With r2SCAN+D3(BJ)-ATM, we obtain for TaNb3P4 in C2 (+1.5% biaxial strain in the (001) plane) a V/N of 16.1 Å^3/atom.

Calculations on ordered WSe1.25Te0.75 in Cm, #8 (+3.6% shear strain between [100] and [010]) with GGA-PBE yield a theoretical lowest direct band-gap energy E_dir of 0.911 eV.

Calculations on cubic barium metatitanate (+1.6% biaxial strain in the (001) plane) with rigid-ion Morse (force field) yield a strain energy per atom of 4.055 meV atom⁻¹ and an average of the two in-plane principal stresses (tension taken as positive) of 3.097 GPa.

With r²SCAN, we obtain for Ta2V3MoC6 in P3m1, #156 an E_form of -0.50 eV/atom.

Calculations on MnFe3 in P2/m (+1.12% shear strain between [001] and [010]) with LDA (VWN) yield a near-Fermi-level density of states (DOS, window half-width ≈ 0.2 eV) of 1.173 states/eV per atom, an avg. Fermi velocity v_F of 2.577 10⁵ m/s, a DOS spin polarization near E_F of 36.80 % and a largest local magnetic moment (spin contribution) of 2.064 μ_B.

When unstrained SnPbO3 (Fd-3m) is measured, the band gap is 2.8 eV (powder, UV-vis diffuse reflectance). Calculations on SnPbO3 in Amm2, #38 (on the lattice of SnGeO3) with B3LYP yield a theoretical band gap E_g of 3.47 eV.

Calculations on AlB2As3 in P-6m2 with DFT-LDA yield a near-Fermi-level density of states (DOS, window half-width ≈ 0.4 eV) of 0.265 states/eV per atom.

With SevenNet-l3i5 (machine-learned potential), we obtain for PbBiO3 in Pm-3m, #221 a bulk modulus K of 110 GPa.

With SCAN, we obtain for YbScSi2 in Amm2 a near-Fermi-level density of states (DOS, window half-width ≈ 0.2 eV) of 0.540 states/eV per atom and an avg. Fermi velocity v_F of 3.636 10⁵ m/s.

With GGA-PBEsol, we obtain for Heusler MnFe2Al in Fm-3m (+1.6% uniaxial strain along [110]) (remark: not the ground state; doubtful) a near-Fermi-level density of states (DOS, window half-width ≈ 0.2 eV) of 0.464 states/eV per atom and a DOS spin polarization near E_F of 82.27 %.

With TPSS, we obtain for Sr2TiSnO6 in P4/mmm, #123 (+3.38% shear strain between [001] and [100]) a theoretical lowest direct band-gap energy E_dir of 3.014 eV.

With GGA-PBE, we obtain for Ga3ScAl2N6 in P31m, #157 (+1% biaxial strain in the (0001) plane, other dimensions held) a theoretical band gap E_g of 2.57 eV.